Within HSEsol, InAl4N2Sb3 in R3m (remark: doubtful) is found to have an electronic DOS in a window of about ±0.2 eV centered on the Fermi energy of 0.138 states/eV per atom.
trigonal Sn3Ge8Pb in P3m1, trigonal (-2.25% equibiaxial strain in (11-20)) was studied in r2SCAN+rVV10, where its total energy per atom referenced to zero strain equals 11.63 meV per atom and its average in-plane stress (tensile positive) equals -2.981 GPa.
monoclinic Cu2Al2SeS3 in C2, monoclinic (+2% strain applied along the [010] axis) was studied in DFT-r2SCAN, where its V/N equals 19.2 A^3/atom.
triclinic Cu2GaAlOSe3 in P1, triclinic (cell parameters taken from Cu2InAlOSe3) was studied in evGW0@r2SCAN, where its calculated minimum direct band gap equals 1.308 eV.
Within r2SCAN+rVV10, GeSe2 in P63mc (-3% biaxial strain in the (0001) plane) (remark: without LO-TO splitting) is found to have a highest Γ-point phonon frequency of 310 1/cm.
Within DFT-PBEsol, tetragonal CaRh2AlSi in I4mm, tetragonal (external pressure of 5 GPa) is found to have a lowest zone-centre optic mode frequency (negative when imaginary) of 170.9 1/cm.
Within DFT-r2SCAN, tetragonal BaSrGa2 in P4/mmm, tetragonal is found to have a density ρ of 4.788 g/cc, a mean nearest-neighbor separation of 3.345 angstrom, a lattice parameter a of 4.038 angstrom, a c-axis lattice parameter of 7.750 angstrom and an average nearest-neighbor distance at the 14-coordinate Ga site of 3.685 angstrom.
Within DFT-r2SCAN, tetragonal KGaSnS4 in I-4, tetragonal (remark: without LO-TO splitting) is found to have a highest Γ-point phonon frequency of 369 1/cm.
Within DFT-PBEsol, hexagonal HgGaSe in P-6m2, hexagonal is found to have a ΔHf of -0.27 eV/atom.
monoclinic Ga2Al4N3As3 in Cm, monoclinic (-0.8% strain applied along the [100] axis) was studied in PET-MAD-S 1.6 (machine-learned potential), where its total energy per atom referenced to zero strain equals 0.425 meV per atom and its uniaxial stress σ (positive in tension) equals -0.986 GPa.
Within DFT-PBEsol, triclinic HgGaAlSeTe3 in P1, triclinic is found to have a hole conductivity effective mass (directional harmonic mean) of 0.237 m_0, a GH of 17.71 GPa, a Hill Young's modulus EH of 44.70 GPa, a Poisson's ratio from the Hill-averaged bulk and shear moduli of 0.262 and a polycrystalline P-wave velocity of 3.026 km/s.
Experiment gives VSb2 (I4/mcm) a volume of 20.18 Å³/atom (293 K, diffraction). Within DFT-PBEsol, tetragonal VSb2 in I4/mcm, tetragonal is found to have a V/N of 19.5 A^3/atom.
trigonal CsTiO6I in P312, trigonal was studied in MACE-MPA-0+D3(BJ) (machine-learned potential), where its GH equals 17.85 GPa, its Hill Young's modulus EH equals 47.66 GPa, its elastic stiffness constant C11 equals 123.2 GPa, its elastic stiffness constant C12 equals 65.77 GPa, its elastic stiffness constant C13 equals 15.19 GPa and its elastic stiffness constant C33 equals 54.69 GPa.
Within DFT-PBEsol, trigonal Ba3Se2Te in P-3m1, trigonal is found to have a static dielectric constant ε0 of 13.6.
Pt4Si3Ge in Pm was studied in DFT-HSE06, where its lowest zone-centre optic mode frequency (negative when imaginary) equals 16.47 1/cm.
Within DFT-r2SCAN, orthorhombic La2Ni2ON3 in Fmmm, orthorhombic is found to have an electronic DOS in a window of about ±0.4 eV centered on the Fermi energy of 0.679 states/eV per atom and a highest Gamma-point phonon wavenumber of the calculated cell of 672.3 1/cm.